Calculated properties

HSE06 predicts that Bi3O4Cl (C2/c, no. 15) (single point on the r2SCAN geometry) has a computed band gap of 3.61 eV. In experiments on it, the optical gap is 2.79 eV (at an unstated temperature, on a powder).
PBE+D3 gives MnWO4 (P2/c, no. 13) (remark: D3 may have made this false; the highest of several in any direction) a LO phonon at Γ of 791 cm⁻¹.
vdW-DF3-opt2 predicts that hcp Tb has a bulk modulus of 42 GPa. When it is measured, the bulk modulus is 39.9 GPa.
HSEsol predicts that grossite CaAl4O7 has a formation energy of -3.23 eV/atom. Experimentally, CaAl4O7 (C2/c) has a formation enthalpy of -3999 kJ/mol (grossite, 298 K).
rev-vdW-DF2, Reuss's bound, as under hydrostatic pressure predicts that Cs2W3O9(TeO3) (P63, no. 173) has a bulk modulus of 48 GPa.
HSE06+D3 gives monoclinic Cu2GeS3 (Cc, no. 9) a bulk modulus of 86 GPa.
r2SCAN+D3 predicts that YInO3 (P63cm, no. 185) has a static dielectric constant of 12.4. Experiment gives it a static permittivity of 10 (hexagonal, 298 K, impedance analysis).
r2SCANh gives CsCl-type ScCu a lattice constant a of 3.241 Å. In experiments on it, a = 3.257 Å (experimental lattice constant quoted from earlier work).
r2SCAN+D4 predicts that GaSb-I (remark: without LO-TO splitting) has a highest zone-center phonon of 227 cm-1. As measured, it has a highest zone-centre phonon of 226 cm⁻¹ (by Raman scattering, on a bulk sample).
r2SCAN0 predicts that Tl2Te (C2/c, no. 15) has a formation energy of -0.41 eV/atom. In the lab, it shows a formation enthalpy of -19.2 kcal/mol (298 K).
HSE06+D3 predicts that BaZnP2O7 (P-1) has a lattice constant a of 5.293 Å, a lattice constant b of 7.245 Å, a lattice constant c of 7.522 Å, a cell angle α of 102.53 degrees, a cell angle β of 92.32 degrees and a cell angle γ of 94.16 degrees.
r2SCAN+D4 gives ThCr2Si2-type BaPd2As2 a lattice constant a of 4.493 Å and a lattice constant c of 10.413 Å. In the lab, it shows a = 4.486, c = 10.315 Å (high-temperature form, ThCr2Si2 type).